Computed values

Formula & Space group & System & Functional & Remark & Result & experiment \\
\hline
LaBiIn$_2$O$_6$ & R32, #155 & - & DFT (PBEsol) & - & density 8.070 g/cm³; mean distance to the nearest neighbour 2.178 Å; lattice constant a 5.868 Å; lattice constant c 13.94 Å; mean distance from the In site to its 6 nearest neighbours 2.149 Å & - \\
ordered Hg$_{0.5}$Zn$_{0.5}$Te & P6$_3$mc, #186 & - & MACE-MPA-0+D3(BJ) (machine-learned potential) & - & bulk modulus 45 GPa & - \\
Ti3Al & P63/mmc & +1% uniaxial strain along [0001] & PET-OMAD-S (machine-learned potential) & - & volume 16.2 Å³ per atom & unstrained Ti3Al (P63/mmc): volume 16.72 Å³/atom (300 K, diffraction) \\
La2MnAlO6 & P4/mmm & at 16 GPa & DFT (PBEsol) & - & calculated band gap 0.00 eV & - \\
MnFePtPd & Cmmm, #65 & -2% isotropic strain within the (001) plane & SevenNet-0 (machine-learned potential) & doubtful: it relaxed to a cell whose proportions differ from the given one's by over 8% & volume 12.8 Å³ per atom & - \\
ZnGeN$_2$ & R3m, #160 & cell parameters taken from ZnSiN$_2$ & DFT (r2SCAN) & - & calculated band gap 0.00 eV & ZnGeN2 (Pna21): band gap 3.4 eV (vapor-liquid-solid grown, photoluminescence) \\
Mn$_5$SnGe$_2$ & Pbam, #55 & - & DFT (PBE) & - & volume 14.0 Å³ per atom & - \\
MoSi2-type Cr$_2$Al & - & +2% [110] uniaxial strain & DFT (PBE) & without LO-TO splitting & top optical phonon 380 cm⁻¹ & - \\
CaB$_6$ & Pm$\bar{3}$m, #221 & - & DFT (r2SCAN) & - & lowest optical phonon at the zone centre (negative if imaginary) 138.7 cm⁻¹ & - \\
Ga2AlN3 & P63mc & -1% biaxial strain in the (10-10) plane & MACE-MPA-0 (machine-learned potential) & - & energy relative to the unstrained cell 2.517 meV/atom; mean in-plane stress, positive in tension -3.584 GPa & - \\
TiWGe & P$\bar{6}$2m, #189 & - & AM05 & doubtful: it includes the strain energy of another functional's geometry & energy of formation -0.28 eV per atom & - \\
CaCO$_3$ & Pnma, #62 & +2% [001] uniaxial strain & DFT (PBE) & - & mean electron mass 1.37 electron masses & - \\
ordered Sc$_{0.75}$Ga$_{0.25}$N & Cmmm, #65 & - & DFT (PBEsol) & - & calculated band gap 0.39 eV & - \\
FeIrMn$_2$ & Fm$\bar{3}$m, #225 & - & SevenNet-0 (machine-learned potential) & - & shear modulus (Hill average) 42.44 GPa; Young's modulus (Hill average) 118.8 GPa; elastic constant C11 222.7 GPa; elastic constant C12 182.6 GPa; elastic constant C44 69.84 GPa; Poisson's ratio (Hill average) 0.399 & - \\
Hg$_2$Cd$_4$Se$_5$Te & P3m1, #156 & - & DFT (PBEsol) & - & volume 29.5 Å³ per atom & - \\
KNbO$_2$S & P4mm, #99 & - & DFT (PBE) & - & volume 19.0 Å³ per atom & - \\
GeSb$_2$SeTe$_3$ & R3m, #160 & +2.4% [0001] uniaxial strain & PET-MAD-S 1.6 (machine-learned potential) & - & volume 28.7 Å³ per atom & - \\
GaS & - & sheet, +2.4% biaxial strain in its plane & WC & - & calculated band gap 2.03 eV & - \\
TmGdMo$_{12}$P$_7$ & P$\bar{6}$, #174 & - & PBE+U & - & volume 15.4 Å³ per atom & - \\
TlI & - & sheet, +4.5% biaxial strain in its plane & DFT (r2SCAN) & - & ionization potential 5.82 eV & - \\
SnI$_2$ & - & isolated sheet, cell parameters taken from GeI$_2$ & PBE0@PBE & - & calculated band gap 3.63 eV & - \\
AlBN$_2$ & P3m1, #156 & +1.5% isotropic strain within the (0001) plane & DFT (r2SCAN) & - & strain normal to the (0001) plane -0.382 % & - \\
WC-type HfN & - & - & PET-OMAD-S (machine-learned potential) & - & volume 11.7 Å³ per atom & HfN (Fm-3m): volume 11.53 Å³/atom (diffraction) \\
PdAuGe$_2$ & Pmn2$_1$, #31 & - & PET-OMAD-S (machine-learned potential) & without LO-TO splitting & top optical phonon 212 cm⁻¹ & - \\